TaRu3Si2 (space group P4/mmm); GGA-PBEsol; enthalpy of formation: -0.61 eV per atom
Cd3Se2Te (space group P3m1); GGA-PBEsol; enthalpy of formation: -0.49 eV per atom
NbRh3 (space group Pm-3m); SCAN (remark: doubtful: it includes the strain energy of another functional's geometry); enthalpy of formation: -0.61 eV per atom
Ba3GeS2O3 (space group R3m); WC (remark: doubtful: it includes the strain energy of another functional's geometry); enthalpy of formation: -2.09 eV per atom
LaCo2SnSi (space group I4mm); GGA-PBEsol; enthalpy of formation: -0.56 eV per atom
Pt2Si (space group P4/nmm); PET-OMat-S (machine-learned potential); enthalpy of formation: -0.58 eV per atom [expt.: Pt2Si (I4/mmm): formation enthalpy = -190 kJ/mol (298.15 K, calorimetry)]
RbHI2 (space group I4/mcm); LDA; enthalpy of formation: -1.09 eV per atom
BaCl4 (space group P-1); r2SCAN+D3(BJ)-ATM; enthalpy of formation: -1.84 eV per atom